formula; symmetry; case; theory; volume per atom [A^3/atom]; experiment
MnPd12Ag3; P4/mmm, #123; -; r2SCAN meta-GGA; 15.3; -
K2RuOsP2; P-4m2, #115; -; r2SCAN+rVV10; 27.1; -
Y3.75Lu1.25Ge3; P63/mcm; random alloy; r2SCAN meta-GGA; 24.6; -
Mg3Te2Se; Cc, #9; -; r2SCAN+rVV10; 30.7; -
Ag0.9Cu0.1InTe2; I-42d, #122; chemically disordered alloy; r2SCAN+rVV10; 33.1; -
TcSO6F; P21/c, #14; -; r2SCAN+rVV10; 13.1; -
La11V4O26; P-1, #2; -; r2SCAN+U; 16.0; -
PaHSe2; R3m; -; r2SCAN+rVV10; 21.6; -
Dy0.25Sc0.75AlO3; Pnma, #62; chemically disordered alloy; r2SCAN meta-GGA; 9.5; -
GaSb0.244P0.756; F-43m; random alloy; r2SCAN+rVV10; 21.9; -
La2Al2I; P63/mmc, #194; -; r2SCAN+rVV10; 29.4; volume = 29.14 Å³/atom (diffraction)
Ni0.25As1.75Se3; P21/c, #14; chemically disordered alloy; r2SCAN+rVV10; 25.0; -